Simulation summary

optB88-vdW predicts that YbP [Fm-3m] has an enthalpy of formation of -1.29 eV per atom.

vdW-DF3-opt2 gives HoRh [Pm-3m] an enthalpy of formation of -0.93 eV per atom. In experiments on it, the formation enthalpy is -174 kJ/mol (298 K, high temperature calorimetry).

PBE+D3 gives Na2Ti6O13 [C2/m] an enthalpy of formation of -2.92 eV per atom. Experiment gives Na2Ti6O13 (C2/m) a formation enthalpy of -6320 kJ/mol (powder, 298.15 K, hydrofluoric acid solution calorimetry).

PBE+D3 predicts that Cu2SnS3 [Cc] has an enthalpy of formation of -0.33 eV per atom. Experimentally, it has a formation enthalpy of -264 kJ/mol (from its formation enthalpy from sulphides).